| Formula | Space group | System | lab value | Theory | Volume per atom [Å^3/atom] |
|---|---|---|---|---|---|
| Hf5S4Se6 | C2/m | - | - | rev-vdW-DF2 | 24 |
| Ba4TiRuO8 | Cmmm, #65 | uniaxial [010] strain of -0.5% | - | MACE-MPA-0 (machine-learned potential) | 16 |
| Cs2PbZn2S4 | C2/m, #12 | -0.8% biaxial strain parallel to (001) | - | r2SCAN-L | 27 |
| PtSeO4 | Cmcm, #63 | - | - | DFT-LDA | 11 |
| InGa4As3Bi2 | R3m, #160 | - | - | r2SCAN meta-GGA | 28 |
| β-Al2TiO5 | Cmcm | - | - | HISS | 10 |
| MoTaS4 | Pmmn | - | - | HSE06+D3(BJ) | 17 |
| GdAgOSe | P4/nmm | - | - | PBEsol+U | 18 |
| SrAuBi | P63/mmc, #194 | - | volume 28.80 Å³/atom (diffraction) | SCAN | 29 |
| Ni2Co7 | Immm | -1% biaxial strain in the (100) plane | - | SevenNet-0 (machine-learned potential) | 11 |
| Sr2Ti2Sb2OF2 | I4/mmm, #139 | +1.5% biaxial strain parallel to (001) | - | DFT (PBEsol) | 19 |
| C4H10Br2CuN10 | P-1, #2 | at a pressure of 2 GPa | C4H10Br2CuN10 (P-1) at ambient pressure: volume 11.06 Å³/atom (295 K, diffraction) | MACE-MPA-0+D3(BJ) (machine-learned potential) | 11 |